## orthorhombic sodium tetrafluoroborate
DFT-r2SCAN results
magnetic moment: 0.00 μ_B/atom

## LiSrCu2P2 (space group P-3m1)
DFT-r2SCAN results
magnetic moment: 0.00 μ_B/atom

## O3-sodium cobalt oxide (space group R-3m)
r2SCAN+U results
magnetic moment: 0.00 μ_B/atom

## MnFeAl2 (space group P4/mmm)
DFT-r2SCAN results
magnetic moment: 0.18 μ_B/atom
measured: MnFeAl2 (alloy, Pm-3m): saturation moment per atom 0.4725 μB (5 K, vibrating sample magnetometry)

## Li3B2 (space group R-3m)
r2SCAN+rVV10 results
magnetic moment: 0.00 μ_B/atom

## Li2AgSb (space group F-43m)
DFT-r2SCAN results
magnetic moment: 0.00 μ_B/atom

## TlInTe (space group P-3m1)
DFT-PBEsol results
magnetic moment: 0.00 μ_B/atom

## double perovskite Ba2MgMoO6
r2SCAN+rVV10 results
magnetic moment: 0.00 μ_B/atom

## LaH2 (lanthanum dihydride) (space group P-62m)
DFT-r2SCAN results
magnetic moment: 0.16 μ_B/atom

## Cs2Ge3O7 (space group P-421m)
r2SCAN+rVV10 results
magnetic moment: 0.00 μ_B/atom

## Pd4PtInSi (space group P4/mmm)
DFT-r2SCAN results
magnetic moment: 0.00 μ_B/atom

## PbLaSbTe4 (space group P2/m)
DFT-r2SCAN results
magnetic moment: 0.00 μ_B/atom

## Ba2PbZrO6 (space group R32)
DFT-r2SCAN results
magnetic moment: 0.00 μ_B/atom

## Ag2AlBS4 (space group I-4)
DFT-r2SCAN results
magnetic moment: 0.00 μ_B/atom

## HgPd2Se3 (space group P-3m1)
DFT-r2SCAN results
magnetic moment: 0.00 μ_B/atom

## MnZn2As2 (space group P-3m1)
r2SCAN+rVV10 results
magnetic moment: 0.00 μ_B/atom

## LiPtSb (space group F-43m)
DFT-r2SCAN results
magnetic moment: 0.00 μ_B/atom

## IO3 (diiodine hexaoxide) (space group R-3)
DFT-r2SCAN results
magnetic moment: 0.00 μ_B/atom

## Ca2TaN3 (space group C2/m)
DFT-r2SCAN results
magnetic moment: 0.00 μ_B/atom

## K3Ba5Cu10Te16 (space group P4mm)
DFT-r2SCAN results
magnetic moment: 0.00 μ_B/atom

## Ni2Hf2SeS3 (space group P3m1)
r2SCAN+rVV10 results
magnetic moment: 0.00 μ_B/atom

## LuIr3Si2 (space group P6/mmm)
DFT-r2SCAN results
magnetic moment: 0.00 μ_B/atom

## YCuSb2 (space group P4/nmm)
r2SCAN+rVV10 results
magnetic moment: 0.00 μ_B/atom

## NiCuH2 (space group R-3m)
DFT-r2SCAN results
magnetic moment: 0.00 μ_B/atom